Simulation summary

Crystal; Symmetry; lab value; Method; Average volume per atom [Å3/atom]
tetragonal ZrPSe; P4/nmm, No. 129; -; r2SCAN; 20.4
hexagonal CsCdPO4; P6_3, No. 173; CsCdPO4 (P21): volume = 17.27 Å³/atom (100 K, diffraction); r2SCAN+rVV10; 17.8
trigonal PbCdI3; P-3m1, No. 164; -; r2SCAN+rVV10; 40.4
monoclinic CaP3O8F; P2_1, No. 4; -; r2SCAN; 13.5
hexagonal TbMgRh; P-62m, No. 189; -; r2SCAN; 20.5
monoclinic AuSe; C2/m, No. 12; volume = 23.11 Å³/atom (diffraction); r2SCAN+D4; 26.6
cubic Ba2Rh; Fm-3m, No. 225; -; r2SCAN+rVV10; 34.4
rhombohedral Al2SeS2; R-3m, No. 166; -; r2SCAN+rVV10; 19.4
Mg3As2; R32; Mg3As2 (Pn-3m): volume = 22.70 Å³/atom (diffraction); r2SCAN; 23.6
orthorhombic Zr11Ni8; Immm, No. 71; -; r2SCAN; 17.6
NaAuH2; R-3m; -; r2SCAN; 14.4
orthorhombic GeSe; Imm2, No. 44; GeSe (Pnma): volume = 22.91 Å³/atom (diffraction); rev-vdW-DF2; 23.0